DFT results

Q: What does HSE give for monoclinic Pd<sub>3</sub>TaMg<sub>2</sub>Sb<sub>3</sub> [Cc]?
A: The calculated band-gap energy is 0.6 eV.

Q: What does HSE give for orthorhombic Pt<sub>3</sub>Ta<sub>2</sub>Se<sub>8</sub> [Pbam]?
A: The calculated band-gap energy is 1.2 eV.

Q: What does HSE give for trigonal MoNaTeO<sub>6</sub> [P-31c]?
A: The calculated band-gap energy is 1.7 eV.

Q: What does r²SCAN give for tetragonal Cu<sub>4</sub>CaP<sub>3</sub> [P4/mmm]?
A: The calculated band-gap energy is 0.0 eV.

Task: estimate the r²SCAN result for tetragonal Zn<sub>8</sub>Hf [I4/mmm].
Answer: calculated band-gap energy 0.0 eV

Q: What does HSE give for monoclinic C<sub>12</sub>H<sub>6</sub>F<sub>6</sub>N<sub>2</sub>O [C2/c]?
A: The calculated band-gap energy is 4.6 eV.

Q: What does HSE give for K2Ac2PaTe6 [C2/m]?
A: The calculated band-gap energy is 2.4 eV.

Task: estimate the HSE result for monoclinic C<sub>10</sub>H<sub>16</sub>MnO<sub>9</sub>S [P2<sub>1</sub>].
Answer: calculated band-gap energy 4.4 eV

Task: estimate the HSE result for rhombohedral Sb<sub>2</sub>SeS<sub>2</sub> [R-3m].
Answer: calculated band-gap energy 0.9 eV
As measured, Sb2SeS2 (alloy, Pnma) has a band gap of 1.42 eV (film, optical transmission).

Q: What does r²SCAN give for rhombohedral Cu<sub>7</sub>Nb<sub>6</sub> [R-3m]?
A: The calculated band-gap energy is 0.0 eV.

Q: What does HSE give for tetragonal CuRhFe<sub>2</sub> [I4/mmm]?
A: The calculated band-gap energy is 0.0 eV.

Task: estimate the HSE result for trigonal Nb<sub>7</sub>Ba<sub>8</sub>O<sub>24</sub> [P3m1].
Answer: calculated band-gap energy 0.0 eV

Task: estimate the r²SCAN result for monoclinic Zr<sub>4</sub>CO [P2/m].
Answer: calculated band-gap energy 0.0 eV

Q: What does HSE give for CsSrCuBr4 [P21/m]?
A: The calculated band-gap energy is 4.1 eV.

Q: What does GW (G0W0@r2SCAN) give for trigonal Ca<sub>2</sub>SrAs<sub>2</sub> [P-3m1]?
A: The calculated band-gap energy is 2.7 eV.

Task: estimate the r²SCAN result for LaCeRu2Sn2 [Cm].
Answer: calculated band-gap energy 0.0 eV

Q: What does r²SCAN give for ScHf4NbSi4 [P4/m]?
A: The calculated band-gap energy is 0.0 eV.

Task: estimate the HSE result for NaPdIO6 [P312].
Answer: calculated band-gap energy 3.3 eV

Q: What does HSE give for orthorhombic Ca<sub>4</sub>Te<sub>3</sub>Se [Cmmm]?
A: The calculated band-gap energy is 2.3 eV.

Task: estimate the r²SCAN result for monoclinic Ga<sub>4</sub>GeS<sub>7</sub> [Pc].
Answer: calculated band-gap energy 2.7 eV

Task: estimate the GW (G0W0@r2SCAN) result for monoclinic TiCaGe<sub>2</sub>O<sub>7</sub> [C2].
Answer: calculated band-gap energy 5.7 eV

Q: What does HSE give for orthorhombic AlMnLiO<sub>4</sub> [Imma]?
A: The calculated band-gap energy is 3.9 eV.

Task: estimate the r²SCAN result for orthorhombic Rh<sub>8</sub>La<sub>4</sub>P<sub>9</sub> [Cmcm].
Answer: calculated band-gap energy 0.0 eV

Task: estimate the HSE result for monoclinic Ru<sub>3</sub>Cu<sub>2</sub>O<sub>8</sub> [C2/m].
Answer: calculated band-gap energy 1.4 eV